Simulation summary

formula & space group & case & experiment & theory & result \\
\hline
BaTiRhP2 & F222 & - & - & HSE12 & computed bandgap 0.00 eV \\
Zn2SSe & R3m & +2% (0001) biaxial strain & - & DD-RSH-CAM & computed bandgap 3.02 eV \\
face-centered cubic iridium & - & under uniaxial strain of +1.6% in the [110] direction, other dimensions fixed & Ir (Fm-3m): product of resistivity and mean free path 3.8 10⁻¹⁶ Ω m² (film, 295 K, by Fuchs' model, Fuchs-Sondheimer fit of resistivity against thickness) & GGA-PBEsol & D(E) averaged from about 0.2 eV below to about 0.2 eV above EF 0.925 states/eV per atom; mean carrier speed at the Fermi energy 7.800 10⁵ m/s; ħω_p (directional average) 10.57 eV; direction-averaged ρλ 3.713 10⁻¹⁶ Ω m²; ΔE vs. the undeformed cell 7.926 meV per atom; uniaxial stress (tension positive) 10.94 GPa \\
In4NP2Sb & P-4m2 & - & - & TM & D(E) averaged from about 0.2 eV below to about 0.2 eV above EF 0.099 states/eV per atom \\